monoclinic Co2WTiSi4 [#10] was studied in PBEsol, where its formation energy equals -0.44 eV per atom.
Within r2SCAN, rhombohedral CaSb2RuO6 [#146] (uniaxially strained by -1.5% along [0001]) is found to have a density of states within about 0.2 eV of the Fermi level of 0.219 states/eV per atom, a spin polarisation near the Fermi level of -99.95 % and a largest spin moment on one atom of 1.417 μB.
Mg2Al [Pnma] was studied in PBEsol, where its formation energy equals 0.04 eV per atom.
Within PBEsol, orthorhombic Pt2Co3Nb3 [#25] is found to have a formation energy of -0.20 eV per atom.
Within rVV10, triclinic C4H4GaI3N2 [#2] (+0.8% biaxial strain parallel to (001)) is found to have an energy relative to the unstrained cell of 0.136 meV/atom and a mean in-plane stress, positive in tension of 0.148 GPa.
Within TASK, tetragonal FeBa2F6 [#139] is found to have a net magnetic moment of 0.44 μB per atom.
orthorhombic GaAgSTe [#46] (P = 4.5 GPa) was studied in HSE06 (remark: doubtful: two programs disagree under PBEsol), where its density equals 6.361 g/cm³.
Within HSE06, tetragonal CdBaO2 [#123] is found to have a formation energy of -1.59 eV per atom.
Within MACE-MPA-0+D3(BJ) (machine-learned potential), monoclinic ZnNaCsS2 [#15] (uniaxially strained by +1.5% along [100]) is found to have an energy relative to the unstrained cell of 0.313 meV/atom and a uniaxial stress, positive in tension of 0.263 GPa.
rhombohedral AgRbF6 [#166] was studied in PBEsol, where its formation energy equals -1.38 eV per atom.
Within SevenNet-0 (machine-learned potential), monoclinic Co2Y4Mg3 [#10] is found to have a shear modulus (Hill average) of 16.66 GPa, a Young's modulus (Hill average) of 44.91 GPa, a Poisson's ratio (Hill average) of 0.348, a longitudinal speed of sound in a polycrystal of 4.125 km/s, a transverse speed of sound in a polycrystal of 1.990 km/s and an elastic Debye temperature of 231.0 K.
cubic MoHgF6 [#225] was studied in r2SCAN+rVV10, where its median energy of the optical transitions equals 6.133 eV.
CsCrSe2 [R-3m] was studied in PBEsol+SOC, where its largest spin moment on one atom equals 3.007 μB and its largest orbital moment on one atom, in size equals 0.002 μB.
Within LAK, Ge7Se6Te [C2/m] (remark: doubtful: it includes the strain energy of another functional's geometry) is found to have a formation energy of 0.04 eV per atom.
brookite TiO2 was studied in PBEsol, where its hole mass (harmonic mean over directions) equals 1.461 m_e. Experiment gives TiO2 (anatase, I41/amd) a hole mass of 0.8 m_e (298 K).
Within r2SCAN, tetragonal Mg2Au4Y [#139] is found to have a volume of 19.2 Å³ per atom.
Within PBEsol, monoclinic Sn2CdNa6 [#12] is found to have a computed band gap of 0.00 eV.
Within PET-MAD-S 1.6 (machine-learned potential), V2GaC [P63/mmc] (-0.5% uniaxial strain along [1-100]) is found to have an energy relative to the unstrained cell of 0.251 meV/atom and a uniaxial stress, positive in tension of -1.329 GPa.
Within sX-LDA, In3Ga2As3Sb2 [I-4m2] (-2.4% uniaxial strain along [100], other dimensions held) is found to have a computed band gap of 0.00 eV.
monoclinic Al2CuS3I [#8] was studied in PBEsol, where its hole mass (harmonic mean over directions) equals 1.153 m_e.
Within HSE06+D3, triclinic C8H16N2O8S2 [#2] (remark: doubtful: the result may have an error that comes from the set-up or the analysis) is found to have a mean electron effective mass of 3.94 electron masses.
trigonal W2NiCoP4 [#164] (P = 4.5 GPa) was studied in LDA (VWN), where its density of states within about 0.2 eV of the Fermi level equals 0.317 states/eV per atom.
Within r2SCAN, monoclinic Al3Cu2CoTaScLi [#6] (-0.8% biaxial strain parallel to (001)) is found to have a density of states within about 0.2 eV of the Fermi level of 0.644 states/eV per atom, an energy relative to the unstrained cell of 0.920 meV/atom and a mean in-plane stress, positive in tension of -1.260 GPa.
Within r2SCAN, monoclinic CuAg8 [#12] (+3% biaxial strain parallel to (100)) is found to have a longest distance from Cu to its first shell of neighbours of 3.096 Å and a strain normal to the (100) plane of -2.599 %.
triclinic Sn4SiCGe4 [#1] (P = 3 GPa) was studied in HSE06, where its computed band gap equals 0.75 eV.
triclinic Ta2PtTe6 [#2] was studied in rMS-RPBEl (remark: doubtful: it includes the strain energy of another functional's geometry), where its formation energy equals -0.36 eV per atom.
tetragonal Pt5Co3 [#123] was studied in EAM (force field), where its lowest optical phonon at the zone centre (negative if imaginary) equals 49.10 cm⁻¹.
Within PBEsol, tetragonal CuAu3 [#139] is found to have a density of states within about 0.2 eV of the Fermi level of 0.273 states/eV per atom and a mean Fermi velocity of 11.30 10⁵ m/s.
Within PET-MAD-S 1.6+D3(BJ) (machine-learned potential), monoclinic C4H4N8 [#14] (P = 6 GPa) is found to have a volume of 8.2 Å³ per atom. Measurements on C4H4N8 (P21/c) at ambient pressure find a volume of 10.52 Å³/atom (293 K, diffraction).
Within PBEsol, tetragonal PdU2C2 [#139] is found to have an elastic Debye temperature of 248.1 K.
hexagonal Co3Mn [#194] was studied in AM05, where its density of states within about 0.2 eV of the Fermi level equals 1.608 states/eV per atom, its spin polarisation near the Fermi level equals 34.91 % and its largest spin moment on one atom equals 0.546 μB. As measured, Co0.75Mn0.25 (alloy, Fm-3m) has an ordered moment of 0.6 μB (for Co, average moment).
CdCoF5 [Immm] (spins alternating (110) planes) was studied in BLYP+SOC (remark: doubtful: it includes the strain energy of another functional's geometry), where its energy relative to the ferromagnetic start equals -105.2 meV per Co atom.